Computed values

Task: estimate the MS2 result for B2 TiCu.
Answer: mean Fermi speed 3.887 10⁵ m/s and maximum spin magnetic moment on a single atom 0.642 μ_B

Q: What does PET-OMat-S+D3(BJ) (machine-learned potential) give for indium monosulfide (C2/m)?
A: The average volume per atom is 22.4 Å³/atom.
Experiment gives InS (Pnnm) a volume of 23.29 Å³/atom (diffraction).